Computed values

Task: estimate the r2SCAN+D3(BJ) result for tetragonal ordered Rb0.5Li0.5Cl (space group P4/nmm, #129).
Answer: static dielectric constant 6

Q: What does PET-OMAD-S (machine-learned potential) give for monoclinic Hg5MgS5Se (space group Cm, #8)?
A: The volume is 25 Å³ per atom.

Task: estimate the MEAM (force field) result for CoPd3 (space group P4/mmm) (+2% biaxial strain in the (001) plane).
Answer: lowest optical phonon at the zone centre (negative if imaginary) 111.9 cm⁻¹

Q: What does vdW-DF-C09 give for monoclinic PtSBr2 (space group P21/m, #11)?
A: The volume is 23 Å³ per atom.

Q: What does N12 give for CrNiSe2 (space group P-31m) (remark: not the ground state)?
A: The formation energy is -0.2 eV per atom.

Q: What does r2SCAN give for face-centered cubic Au?
A: The electron-phonon coupling constant λ is 0.211 and the electrons' mean free path at 300 K is 30.60 nm.
In the lab, it shows an electron–phonon coupling constant of 0.13 (femtosecond pump-probe reflectivity).

Q: What does HSE06 give for monoclinic YAcNa2Te4 (space group P2/m, #10) (remark: doubtful)?
A: The electron effective mass is 0.45 electron masses.

Q: What does r2SCAN give for orthorhombic Pt5Mg (space group Cmmm, #65) (uniaxial strain ε = -0.75% along [100])?
A: The volume is 15 Å³ per atom.

Q: What does EAM (force field) give for monoclinic PtCu4 (space group C2/m, #12) (remark: without LO-TO splitting)?
A: The highest zone-center phonon is 264 cm⁻¹.

Q: What does HSEsol give for SrHg3Ga (space group I4mm) (+0.75% uniaxial strain along [100])?
A: The volume is 25 Å³ per atom.

Q: What does MACE-MPA-0 (machine-learned potential) give for rhombohedral InCdCaNaBr6 (space group R3, #146)?
A: The elastic constant C44 is 8.46 GPa, the highest zone-centre vibration of the computed cell is 171.4 cm⁻¹, the energy of mixing from NaCa2InBr6 and NaCd2InBr6 in the R3 structure is 7.149 meV/atom, the Poisson's ratio (Hill average) is 0.340, the longitudinal speed of sound in a polycrystal is 2.841 km/s and the transverse speed of sound in a polycrystal is 1.399 km/s.

Q: What does r2SCAN+D3(BJ)-ATM give for rhombohedral InLiNa2Br6 (space group R3, #146)?
A: The formation energy is -1.6 eV per atom.

Task: estimate the PBEsol result for Sr2IrRuFe2Si4 (space group C222).
Answer: transverse speed of sound in a polycrystal 3.183 km/s and elastic Debye temperature 407.9 K

Q: What does r2SCAN50 give for tetragonal MoNaLiS4 (space group I-4, #82)?
A: The calculated smallest direct gap is 5.035 eV.

Task: estimate the PBEsol result for Zr3MoCN3 (space group Amm2).
Answer: lowest optical phonon at the zone centre (negative if imaginary) 101.8 cm⁻¹

Q: What does PET-OMat-S (machine-learned potential) give for rhombohedral Cu2PtCa (space group R3m, #160) (lattice fixed to that of CaNiCu2)?
A: The lowest optical phonon at the zone centre (negative if imaginary) is 84.26 cm⁻¹.

Task: estimate the HSE06 result for tetragonal SnCu4 (space group I4/m, #87) (under biaxial strain of -1.6% in the (001) plane).
Answer: density of states within about 0.2 eV of the Fermi level 0.192 states/eV per atom, energy relative to the unstrained cell 2.614 meV/atom and mean in-plane stress, positive in tension -2.027 GPa

Task: estimate the HSE06 result for tetragonal LiNaTe (space group P4/nmm, #129).
Answer: calculated band gap 3.1 eV

Q: What does PET-OMAD-S (machine-learned potential) give for Zr4Nb3VW4 (space group P2/m)?
A: The transverse speed of sound in a polycrystal is 2.010 km/s and the elastic Debye temperature is 255.9 K.

Q: What does r2SCAN give for orthorhombic CGe2Si5 (space group Pmm2, #25)?
A: The lowest optical phonon at the zone centre (negative if imaginary) is 90.90 cm⁻¹.

Q: What does HISS+SOC give for trigonal ZnBaOSe (space group P3m1, #156) (lattice fixed to that of BaZnOTe)?
A: The calculated smallest direct gap is 2.765 eV.

Task: estimate the rev-vdW-DF2 result for 3R-MoSe2 (space group R3m) (+0.75% uniaxial strain along [11-20]).
Answer: calculated band gap 0.8 eV
In the lab, MoSe2 (R3m) shows an optical gap of 1.54 eV (nanostructure, 1 layer, photoluminescence).

Task: estimate the r2SCAN result for tetragonal BiIn (space group P4/nmm, #129) (under biaxial strain of +0.8% in the (001) plane) (remark: doubtful: it relaxed to a cell whose proportions differ from the given one's by over 8%).
Answer: volume 32 Å³ per atom
Experimentally, unstrained BiIn (P4/nmm) has a volume of 29.88 Å³/atom (diffraction).

Q: What does PBEsol give for Rb2HCl (space group P4/mmm)?
A: The bulk modulus is 15 GPa.

Q: What does MACE-MPA-0 (machine-learned potential) give for monoclinic Ga3In2As4Sb (space group Cm, #8)?
A: The elastic Debye temperature is 239.5 K.

Task: estimate the r2SCAN result for monoclinic ScGaCs2O4 (space group P2/m, #10).
Answer: hole mass (harmonic mean over directions) 1.002 m_e

Q: What does PET-OMAD-S (machine-learned potential) give for cubic ordered Rb0.75K0.25H (space group Pm-3m, #221)?
A: The shear modulus (Hill average) is 8.66 GPa, the Young's modulus (Hill average) is 20.35 GPa, the elastic constant C11 is 25.23 GPa, the elastic constant C12 is 3.04 GPa, the elastic constant C44 is 7.33 GPa and the Poisson's ratio (Hill average) is 0.175.

Task: estimate the vdW-DF-cx result for Ge-I (under an applied pressure of 2 GPa).
Answer: volume 22 Å³ per atom
When Ge (Fd-3m) at ambient pressure is measured, the volume is 22.64 Å³/atom (298 K, diffraction).

Task: estimate the PBEsol result for SrCuH3 (space group Cmc21).
Answer: lowest optical phonon at the zone centre (negative if imaginary) 99.21 cm⁻¹

Task: estimate the WC result for tetragonal Ag2Au4Ca (space group I4/mmm, #139).
Answer: density of states within about 0.2 eV of the Fermi level 0.310 states/eV per atom

Task: estimate the HSE06 result for Sr2RuGaN (space group P4/mmm).
Answer: density of states within about 0.2 eV of the Fermi level 0.342 states/eV per atom

Q: What does HSE06 give for triclinic Hg2Mg4Te5S (space group P1, #1)?
A: The formation energy is -0.8 eV per atom.